| crystal | space group | case | functional | result | experiment |
|---|---|---|---|---|---|
| LaNiP | I4<sub>1</sub>md | - | r2SCAN meta-GGA | E<sub>f</sub> -1.27 eV atom⁻¹ | - |
| ReCl<sub>6</sub> | Fm-3m | - | r2SCAN meta-GGA | net spin moment 0.14 μB per atom | - |
| WMoSe4 | Pmma | - | HSE06 hybrid DFT | theoretical energy band gap 1.41 eV | Mo0.5W0.5Se2 (monolayer, P63/mmc): optical gap 1.57 eV (monolayer, 300 K, photoluminescence) |
| YAcS<sub>3</sub> | Pnma | - | r2SCAN meta-GGA | cell volume per atom 25.2 Å³ per atom | - |
| CaCdAs2 | P21/m | - | r²SCAN+rVV10 | volumetric mass density 5.51 g/cm3; crystal binding energy relative to isolated atoms 3.13 eV atom⁻¹; density of states at the Fermi energy 0.112 per eV per atom | - |
| Pb<sub>2</sub>FeSbO<sub>6</sub> | Amm2 | - | r²SCAN+U | E<sub>f</sub> -1.51 eV atom⁻¹ | - |
| Y<sub>2</sub>OCl<sub>4</sub> | P2<sub>1</sub>/m | - | r²SCAN+rVV10 | net spin moment 0.00 μB per atom | - |
| B2 RuSi | - | - | r2SCAN meta-GGA | volumetric mass density 8.67 g/cm3; signed distance to the hull of all other phases (positive above) 10 meV per atom; crystal binding energy relative to isolated atoms 6.13 eV atom⁻¹; density of states at the Fermi energy 0.12 per eV per atom | density 8.5 g/cm³ (β, B2) |
| LiMnO2 | Pmmn | - | r2SCAN meta-GGA | theoretical energy band gap 1.63 eV | - |
| Mg<sub>2</sub>Be<sub>3</sub>Si | P6<sub>3</sub>/mmc | - | r2SCAN meta-GGA | E<sub>f</sub> 0.13 eV atom⁻¹ | - |
| Fe<sub>2</sub>TiGa | Fm-3m | - | DFT (PBE) | cell volume per atom 12.4 Å³ per atom | volume 12.54 Å³/atom (diffraction) |
| Hf<sub>2</sub>N | P-3m1 | - | r2SCAN meta-GGA | cell volume per atom 15.5 Å³ per atom | - |
| Mn(NH3)O | P21/m | - | r²SCAN+rVV10 | volumetric mass density 2.74 g/cm3; crystal binding energy relative to isolated atoms 3.83 eV atom⁻¹ | - |
| HfFe<sub>4</sub>P<sub>12</sub> | Im-3 | - | r2SCAN meta-GGA | cell volume per atom 13.5 Å³ per atom | - |
| CuMnF<sub>4</sub> | I4/mcm | compare: mixture | LDA against the same mixture | LDA decomposition energy (compound minus competing-phase mixture) -24 meV per atom | - |
| Ti<sub>2</sub>VBr<sub>6</sub> | Pnn2 | - | r²SCAN+rVV10 | cell volume per atom 25.4 Å³ per atom | - |
| W3O4Cl8 | P1 | - | DD-RSH-CAM with spin-orbit coupling | theoretical smallest vertical gap relative to the band gap E<sub>g</sub>, both from DD-RSH-CAM 0.03 eV | - |
| Mg<sub>2</sub>Zr<sub>7</sub>Pt | P4/mmm | - | r2SCAN meta-GGA | volumetric mass density 6.65 g/cm3; crystal binding energy relative to isolated atoms 5.08 eV atom⁻¹; density of states at the Fermi energy 0.833 per eV per atom | - |
| CsAu<sub>2</sub>Sb | P4/nmm | - | r²SCAN+rVV10 | E<sub>f</sub> -0.32 eV atom⁻¹ | - |
| β-BiF<sub>3</sub> | - | - | HSE06 hybrid DFT | theoretical energy band gap 6.16 eV | - |
| RbPbLu<sub>4</sub>Te<sub>4</sub> | R-3m | - | r2SCAN meta-GGA | cell volume per atom 31.6 Å³ per atom | - |
| TlAlO<sub>2</sub> | R32 | - | HSE06 hybrid DFT | theoretical direct gap E<sub>g</sub>^dir 3.77 eV | - |
| RbPb<sub>2</sub>Br<sub>5</sub> | I4/mcm | - | r2SCAN meta-GGA | cell volume per atom 33.4 Å³ per atom | volume 32.05 Å³/atom (diffraction) |
| La<sub>5</sub>Sb<sub>3</sub>Br | P6<sub>3</sub>/mcm | - | DFT (PBE) | net spin moment 0.00 μB per atom | - |
| Rb<sub>2</sub>NiP<sub>2</sub> | Cmcm | - | r2SCAN meta-GGA | theoretical energy band gap 0.00 eV | - |
| IrTeBr | P42/mmc | - | r²SCAN+rVV10 | net spin moment 0.00 μB per atom | - |
| TlNO<sub>2</sub> | P2<sub>1</sub> | - | DFT (PBEsol) | cell volume per atom 17.0 Å³ per atom | - |
| Ca<sub>3</sub>Os<sub>2</sub>Tc<sub>2</sub>O<sub>12</sub> | P1 | - | r2SCAN meta-GGA | maximum local magnetic moment 1.37 Bohr magnetons; magnetization 0.00 T | - |
| BaAlF<sub>5</sub> | Pnma | - | r2SCAN meta-GGA | net spin moment 0.00 μB per atom | - |
| FeScF<sub>6</sub> | Imma | - | r²SCAN+U | maximum local magnetic moment 4.11 Bohr magnetons; magnetization 0.00 T; energy of the lowest non-ferromagnetic order relative to the ferromagnetic state -43 meV per magnetic atom | - |
| YSb<sub>2</sub>O<sub>4</sub>Cl | P4/mmm | - | r2SCAN meta-GGA | cell volume per atom 15.6 Å³ per atom | - |
| CaIn<sub>2</sub>As<sub>2</sub> | P6<sub>3</sub>/mmc | - | r²SCAN+rVV10 | E<sub>f</sub> -0.77 eV atom⁻¹ | - |